At the LDA level, HfTa3Si2 in Fmm2, orthorhombic shows a volume per atom of 16.0 Å^3/atom. According to PBEsol, CrB-type ScGa (remark: doubtful: two programs disagree under PBEsol) has a volume per atom of 19.4 Å^3/atom. Experimentally, it has a volume of 19.98 Å³/atom (diffraction). At the r²SCAN+rVV10 level, Ta2Si in P-3m1, trigonal (-1% biaxial strain parallel to (10-10)) shows a volume per atom of 17.4 Å^3/atom. According to LAK, PdAgO2 in Pmmm, orthorhombic (+2% biaxial strain parallel to (001)) has a volume per atom of 14.7 Å^3/atom. At the PET-MAD-S 1.6+D3(BJ) (machine-learned potential) level, NaAgSe in Cmme (remark: doubtful: it relaxed to a cell whose proportions differ from the given one's by over 8%) shows a volume per atom of 26.2 Å^3/atom. According to GAM, Zr2Ni2GaSb in I-42d, tetragonal has a volume per atom of 18.4 Å^3/atom. According to LDA, Cu3Au-type PtCu3 has a volume per atom of 11.9 Å^3/atom. At the r²SCAN level, BaPbBO3Br in P3, trigonal shows a volume per atom of 23.2 Å^3/atom.